Simulation summary

compound  symmetry  case  theory  remark  result  experimental value
hexagonal KTe (dipotassium ditelluride)  P63/mmc  -  r2SCAN+SOC  -  calculated largest eigenvalue gap in the neighborhood of the Fermi level 0.724 eV; calculated electronic gap between occupied and empty levels 0.724 eV  -
TiSi3C4  P3m1  -  LAK  -  calculated largest eigenvalue gap in the neighborhood of the Fermi level 1.200 eV; calculated electronic gap between occupied and empty levels 1.200 eV  -
tetragonal HfSn2GeO8  P-4m2  sulfur-for-oxygen substitution (S_O) (next to 1 Hf and 2 Sn), 1 in 16  r²SCAN  -  calculated largest eigenvalue gap in the neighborhood of the Fermi level 1.852 eV; calculated electronic gap between occupied and empty levels 1.852 eV  -
hexagonal Ba4OBr6  P63mc  strontium-for-barium substitution (Sr_Ba) (10-fold site), 1 in 16  HSE  -  calculated largest eigenvalue gap in the neighborhood of the Fermi level 5.620 eV; calculated electronic gap between occupied and empty levels 5.620 eV  -
tetragonal magnesium aluminum selenide (MgAl2Se4)  P-42m  indium-for-aluminum substitution (In_Al), 1 in 8  GGA-PBEsol  -  calculated largest eigenvalue gap in the neighborhood of the Fermi level 1.798 eV; calculated electronic gap between occupied and empty levels 1.798 eV  -
Ga7AlN6P2  Pm  neutral P vacancy (next to 4 Ga), 32-atom cell  HSE  -  calculated largest eigenvalue gap in the neighborhood of the Fermi level 1.673 eV; calculated electronic gap between occupied and empty levels 0.000 eV  -
monoclinic copper gold fluoride (CuAuF5)  C2/c  -  GGA-PBEsol  doubtful  calculated largest eigenvalue gap in the neighborhood of the Fermi level 0.853 eV  -
tetradymite-type Sb2SeTe2  -  yttrium-for-antimony substitution (Y_Sb), 1 in 14  r2SCANh  doubtful  calculated largest eigenvalue gap in the neighborhood of the Fermi level 0.862 eV; calculated electronic gap between occupied and empty levels 0.862 eV  undoped Sb2SeTe2 (R-3m): band gap = 0.34 eV (296 K, optical transmission)
monoclinic AgTeO3  P21/m  mercury-for-silver substitution (Hg_Ag) (6-fold site), 1 in 8  WC  -  calculated largest eigenvalue gap in the neighborhood of the Fermi level 0.838 eV; calculated electronic gap between occupied and empty levels 0.000 eV  -
monoclinic Ag4HgGe2S7  Cc  manganese-for-silver substitution (Mn_Ag) (site 2 of 4), 1 in 8  PBE0  doubtful  calculated largest eigenvalue gap in the neighborhood of the Fermi level 1.010 eV  -
monoclinic RbSO2H  C2/m  -  HSE  -  calculated largest eigenvalue gap in the neighborhood of the Fermi level 4.691 eV; calculated electronic gap between occupied and empty levels 4.691 eV  -
anticotunnite lithia  -  phosphorus-for-oxygen substitution (P_O), 12.5% P  HISS  -  calculated largest eigenvalue gap in the neighborhood of the Fermi level 1.839 eV; calculated electronic gap between occupied and empty levels 1.252 eV; total spin moment per cell 1 μ_B; largest on-site spin moment 0.466 μ_B  undoped Li2O (Fm-3m): band gap = 8.0 eV (single crystal)
cubic inverse perovskite Ca3GeO  -  -  HSEsol  -  calculated largest eigenvalue gap in the neighborhood of the Fermi level 0.552 eV; calculated electronic gap between occupied and empty levels 0.552 eV  Ca3GeO (Imma): band gap = 0.8 eV (powder, diffuse reflectance)
rhombohedral magnesium yttrium chromium sulfide (Mg2Y3CrS8)  R-3m  -  HSEsol  -  calculated largest eigenvalue gap in the neighborhood of the Fermi level 1.944 eV; calculated electronic gap between occupied and empty levels 1.944 eV; largest on-site spin moment 3.067 μ_B  -
ilmenite nickel titanium oxide  R-3  -  HISS  not the ground state  calculated largest eigenvalue gap in the neighborhood of the Fermi level 4.997 eV; calculated electronic gap between occupied and empty levels 4.997 eV; largest on-site spin moment 1.767 μ_B  ordered moment = 2.25 μB (ilmenite, for Ni)
orthorhombic gallium aluminum phosphide (Ga3Al4P7)  Imm2  -  HSE  -  calculated largest eigenvalue gap in the neighborhood of the Fermi level 2.202 eV; calculated electronic gap between occupied and empty levels 2.202 eV  -